First-principles data

Experimentally, LuNi2 (Fd-3m) has a volume of 14.81 Å³/atom (diffraction). C15 LuNi2 was studied in r2SCAN, where its volume equals 14.3 Å³/atom.

VIr2 in P-3m1 was studied in r2SCAN, where its volume equals 14.0 Å³/atom.

Y4GeS3 in I4/mmm was studied in r2SCAN+rVV10, where its volume equals 22.1 Å³/atom.

Ca3Au2Bi2 in Cmmm was studied in r2SCAN, where its volume equals 26.9 Å³/atom.

Within r2SCAN, YPdSi in Pmmn is found to have a volume of 18.7 Å³/atom.

ZnSnSbP in I212121 was studied in r2SCAN+rVV10, where its volume equals 26.5 Å³/atom.

Within r2SCAN, La17Sn6MoO36 in P1 is found to have a volume of 17.2 Å³/atom.

Experimentally, CaRuO3 (Pnma) has a volume of 11.29 Å³/atom (diffraction). Within r2SCAN, perovskite CaRuO3 is found to have a volume of 11.3 Å³/atom.